DFT results

In the lab, Mn15Si26 (I-42d) shows a volume of 12.18 Å³/atom (diffraction). AM05 predicts that Mn15Si26 (I-42d) has a volume of 11.6 Å³ per atom.

When YbNaS2 (R-3m) is measured, the volume is 21.68 Å³/atom (293 K, diffraction). BEEF-vdW gives YbNaS2 (R-3m) a volume of 22.9 Å³ per atom.

When PtYSb (F-43m) is measured, the volume is 23.05 Å³/atom (diffraction). r2SCANh predicts that half-Heusler PtYSb has a volume of 23.6 Å³ per atom.

Measurements on TaB2 (P6/mmm) find a volume of 8.98 Å³/atom (diffraction). rev-vdW-DF2 gives AlB2-type TaB2 (P6/mmm) a volume of 9.2 Å³ per atom.